Volume: calculated and measured

KNaSi2O5 (P21/c): measured: 14.52 Å³/atom (diffraction) | calculated: r2SCAN+rVV10 13.25 Å³/atom; r²SCAN 13.54 Å³/atom
tetragonal YC2: measured: 13.95 Å³/atom (diffraction) | calculated: HSE 13.81 Å³/atom; GGA-PBEsol 13.46 Å³/atom; GGA-PBE 13.96 Å³/atom; LDA 13.03 Å³/atom; r2SCAN-L 13.8 Å³/atom
C10Cl8 (P21/c): measured: 17.53 Å³/atom (100 K, diffraction) | calculated: r2SCAN+D3(BJ)-ATM 18.26 Å³/atom; HSE06+D3 19.34 Å³/atom; PET-MAD-S 1.6+D3(BJ) (machine-learned potential) 18.25 Å³/atom; r2SCAN+D4 18.17 Å³/atom; LDA 16.63 Å³/atom
LiUO2(PO4)·4H2O (P4/n): measured: 10.53 Å³/atom (diffraction) | calculated: r2SCAN+rVV10 10.11 Å³/atom
orthorhombic BaH2: measured: 18.54 Å³/atom (diffraction) | calculated: GGA-PBEsol 17.56 Å³/atom; PET-OMAD-S (machine-learned potential) 17.66 Å³/atom; r²SCAN 18.5 Å³/atom; HSE 18.45 Å³/atom; CHGNet 0.3.0+D3(BJ) (machine-learned potential) 17.81 Å³/atom
(NH4)2C4O6N8·2H2O (P-1): measured: 9.45 Å³/atom (173 K, diffraction) | calculated: r2SCAN+rVV10 9.02 Å³/atom
RbCdCl3 (Pnma): measured: 26.90 Å³/atom (diffraction) | calculated: r²SCAN 27.54 Å³/atom; GGA-PBE 29.14 Å³/atom; HSE06+D3 26.3 Å³/atom; r2SCAN+rVV10 26.57 Å³/atom
C8H8Cl2O6 (P21/c): measured: 11.04 Å³/atom (150 K, diffraction) | calculated: r2SCAN+rVV10 10.27 Å³/atom